Calculated properties

- Fr₂NbBr₆ (Fm3̄m, No. 225): r2SCAN electronic DOS in a window of about ±0.2 eV centered on the Fermi energy 1.313 states/eV per atom
- In₆P₅As (Pmm2, No. 25), Zn_In defect (site 4 of 4), on 1 of 12 sublattice sites: MS-PBEl (remark: doubtful: it includes the strain energy of another functional's geometry) energy of substitution 0.75 eV
- Cs₂K₄I₅Br (Amm2, No. 38): MS-PBEl harmonic average of the effective mass of holes over crystal directions 1.362 m_0
- SrAg2Te2 (I4/mmm): rSCAN electron effective mass 0.24 m_0
- InClBr₂ (C2, No. 5), neutral Br_Cl defect, 32-site supercell: rVV10 computed widest gap in the density of states around E_F 2.116 eV, computed E_gap (HOMO-LUMO) 2.116 eV
- Ni₃Se₄O₁₀Cl₂ (C2/m, No. 12), Fe_Ni defect (site 1 of 2), 11.1% Fe doping: HSE06 (remark: not the ground state) cell parameter a 7.353 angstrom, length of lattice vector b 13.90 angstrom, lattice constant c 5.832 angstrom, ⟨d_NN⟩ (dopant site, 4-fold coordination) 2.144 angstrom, per-atom volume change ΔV/V_0 0.775 %
- ordered NaAl₀.₇₅Ga₀.₂₅PH (Cm, No. 8): r2SCAN V/N 17.2 Å³ per atom
- MgTi₂CrIr₂Al₂ (P4̄m2, No. 115): PBEsol cell parameter a 4.292 angstrom, lattice constant c 6.188 angstrom
- MgZnO2 (P4/nmm), (100) surface, 4.5 Å film: HSE06 computed minimum direct band gap 1.407 eV; vs measured: MgZnO2 (alloy, P63mc): band gap 4.5 eV (film)
- Au₆Ag₅Ge (C2/m, No. 12): MACE-MPA-0 (machine-learned potential) formation energy from the elements -0.01 eV per atom
- Nb2MoW5 (Immm): MACE-MPA-0 (machine-learned potential) G_Hill 122.0 GPa, E_VRH 324.9 GPa, frequency of the highest optical mode at Γ in the computed cell 248.9 cm⁻¹, excess enthalpy over a mechanical mixture of Immm NbMo₃ and Immm NbW₃ 6.460 meV atom⁻¹, Poisson's ratio (Hill) 0.331, polycrystalline longitudinal sound velocity 5.649 km/s
- (112̄0) Sc₃GeS₂ surface (P3̄m1, No. 164), thickness t = 5.6 Å: HSE12+SOC computed E_gap 0.00 eV
- Sc₂HfIn₃ (P4/mmm, No. 123): PBEsol lowest q = 0 optical phonon frequency ν_opt (minus sign if imaginary) 65.32 cm⁻¹
- Cd2ZnSe3 (Imm2), (010) surface, 18.9 Å film: HSE12 (remark: doubtful: it includes the strain energy of another functional's geometry) surface energy σ 0.34 J m-2
- LiBiO3 (R3c), Hf substituting for Bi, 1 in 8: r2SCAN cell parameter a 5.300 angstrom, lattice constant c 14.25 angstrom, ⟨d_NN⟩ (dopant site, 6-fold coordination) 2.077 angstrom, per-atom volume change ΔV/V_0 -0.317 %
- MgY2Se3 (I4/mmm): r²SCAN+SOC (remark: doubtful: it includes the strain energy of another functional's geometry) formation energy from the elements -1.81 eV per atom